Computed values

| Formula | Symmetry | System | Functional | Remark | Result | measured |
|---|---|---|---|---|---|---|
| (11-20)-oriented TaCuO3 surface | R-3c, No. 167 | slab thickness = 10.3 Å | DFT-PBEsol | - | EA 4.52 eV | - |
| (10-10)-oriented AlInCu2O4 surface | P-3m1, No. 164 | slab thickness = 8.0 Å | DFT (LDA) | - | EA 4.91 eV | - |
| LaCeH4 | R-3m, No. 166 | - | DFT-PBE | - | max. atomic spin moment m_s 0.709 μB | - |
| PtSrGe3 | I4mm, No. 107 | - | DFT-PBEsol | - | formation enthalpy -0.67 eV/atom | - |
| SrSi2 | P4132 | (001) surface, 8.1 Å film | DFT (LDA) | doubtful: it includes the strain energy of another functional's geometry | surface energy σ 1.03 J/m² | - |
| LiHg3 | P6_3/mmc, No. 194 | - | DFT-PBEsol | doubtful: it includes the strain energy of another functional's geometry | formation enthalpy -0.24 eV/atom | formation enthalpy = -113 kJ/mol |
| TaN | - | (11-20) film, about 9 Å thick, with V for the outermost Ta | DFT-PBEsol | - | density of states within about 0.2 eV of the Fermi energy 0.349 states/eV per atom; degree of spin polarisation around E_F 1.96 % | - |
| IrRhO4 | Cmmm, No. 65 | - | DFT-PBEsol | - | lattice parameter along the a axis 6.297 Å; cell length b 6.351 Å; cell length c 3.117 Å | - |
| arsenic triselenide | C2/m, No. 12 | - | DFT (LDA) | - | theoretical E_g^dir 0.585 eV | As2Se3 (phase not stated): smallest direct gap = 2.2 eV (single crystal, optical absorption and photoconduction) |
| Ge3Si3N8 | R3, No. 146 | neutral vacant silicon site (Va_Si), 28-site supercell | DFT (LDA) | - | total magnetization of the cell 4 μB; max. atomic spin moment m_s 0.259 μB | - |
| (110)-oriented zircon lutetium orthovanadate surface | - | slab thickness = 7.4 Å | DFT-HSE06 | - | theoretical E_g^dir 4.151 eV | bulk LuVO4 (I41/amd): band gap = 3.76 eV (optical absorption) |
| GaInSc2O6 | R3, No. 146 | - | DFT (LDA) | doubtful: it includes the strain energy of another functional's geometry | mixing energy relative to ScInO3 and ScGaO3 in the R32 structure -2.498 meV/atom | - |
| defect chalcopyrite zinc gallium telluride | I-4, No. 82 | substitutional lead impurity at the gallium site (Pb_Ga) (site 1 of 2), 1-in-10 replacement | DFT (LDA) | doubtful: it includes the strain energy of another functional's geometry | energy of substitution 1.30 eV | - |
| (110)-oriented cubic zinc sulfide surface | - | slab thickness = 11.6 Å | DFT-PBE | - | EA 3.79 eV | electron affinity = 3.8 eV ((110) face, photoemission ionisation energy minus band gap) |
| (11-20)-oriented In3P2As surface | P3m1, No. 156 | slab thickness = 6.3 Å | DFT-PBEsol | - | avg. NN distance r_NN 2.547 Å; extent of the slab's atomic coordinates along the surface normal 4.860 Å; shortest interatomic distance 2.512 Å | - |
| PbGeCl4 | Pmn21 | - | DFT-PBE | - | average ε_∞ 3.662; mean long-wavelength refractive index 1.914 | - |